DFT results

Compound & Symmetry & Case & Method & Result & experimental value \\
\hline
monoclinic ordered CdIn$_2$SnAs$_{0.5}$P$_{3.5}$ & Cm, monoclinic & - & r2SCAN+rVV10 & shear modulus 32 GPa; Young's modulus 82 GPa & - \\
NaAgTa2N4 & P-3m1 & - & HSE & net moment 0.00 μB per atom & - \\
trigonal PdAu$_2$Po$_3$Te$_3$ & P31m, trigonal & - & r²SCAN & volume 27.2 Å³ per atom & - \\
trigonal K$_2$H & P$\bar{3}$m1, trigonal & - & r²SCAN & energy of formation -0.12 eV per atom & - \\
cubic HfMoTc$_2$ & Fm$\bar{3}$m, cubic & - & r²SCAN & phonon-limited resistivity at 300 K along the best direction in r2SCAN 14.78 μΩ cm; ratio of the highest to the lowest resistivity by direction in r2SCAN 1.00; phonon-limited resistivity at 77 K by Ziman's formula 1.76 μΩ cm; rise of the phonon-limited resistivity with temperature at 300 K in r2SCAN 0.376 % per K; Drude lifetime of the electrons at 300 K in r2SCAN 21.3 fs; plasma energy in r2SCAN 3.94 eV & - \\
tetragonal Be$_2$SiS$_4$ & I$\bar{4}$, tetragonal & - & r2SCAN+rVV10 & volume 16.7 Å³ per atom & - \\
monoclinic WO$_3$ & P2$_1$/c, monoclinic & - & HSEsol & calculated band gap 3.13 eV & WO3 (phase not stated): band gap 2.7 eV (indirect, approximate) \\
tetragonal MgBe$_4$Se$_5$ & I$\bar{4}$, tetragonal & - & DD-r2SCANH with spin-orbit coupling & excess of the least direct gap over the band gap by DD-r2SCANH 0.56 eV & - \\
hexagonal LaAlTeO$_6$ & P$\bar{6}$c2, hexagonal & temperature: 300 & Boltzmann equation in PET-MAD, on a structure that the potential relaxed and DFT didn't & mean lattice thermal conductivity at 300 K by the Boltzmann equation in a learned potential 9.63 W/(m K); lattice thermal conductivity in its best direction at 300 K by the Boltzmann equation in a learned potential 9.78 W/(m K); lattice thermal conductivity in its worst direction at 300 K by the Boltzmann equation in a learned potential 9.31 W/(m K); ratio of the best direction's lattice thermal conductivity to the worst's at 300 K by the Boltzmann equation in a learned potential 1.05; mean lattice thermal conductivity with one isotope of each element at 300 K by the Boltzmann equation in a learned potential 9.69 W/(m K); mean width of the phonons, as a share of their frequency, at 300 K by the Boltzmann equation in a learned potential 1.01 % & - \\
monoclinic MnAl$_4$C$_2$ & C2/m, monoclinic & - & r²SCAN & energy of formation -0.06 eV per atom & - \\
orthorhombic AlSiS$_3$ & Cmc2$_1$, orthorhombic & gap: HSE06 & r2SCAN with the gap of HSE06, with independent particles & highest principal long-wave refractive index 2.57; energy of the single oscillator that stands for its dispersion 6.4 eV & - \\
ottemannite Sn2S3 & Pnma & - & r2SCAN+rVV10 & energy of formation -0.52 eV per atom & formation enthalpy -63 kcal/mol (298 K) \\
tetragonal YB$_4$ & P4/mbm, tetragonal & - & r²SCAN & resistivity at 300 K 18.0 μΩ cm & resistivity 28.4 μΩ cm (single crystal, 295 K) \\
monoclinic Hf$_4$C$_3$ & C2/m, monoclinic & - & r²SCAN & energy of formation -0.99 eV per atom & - \\
orthorhombic KNbB$_2$O$_6$ & Pmn2$_1$, orthorhombic & - & HSE06, on the structure from PBE0, of the electrons alone, at long wavelengths & refractive index in HSE06 1.711; birefringence in HSE06 0.044 & - \\
orthorhombic FeNbO$_4$ & Pbcn, orthorhombic & - & r2SCAN+U & largest atomic moment 3.96 μB; magnetisation 0.00 T; lead of parallel spins over the best other order -84.7 meV per magnetic atom & - \\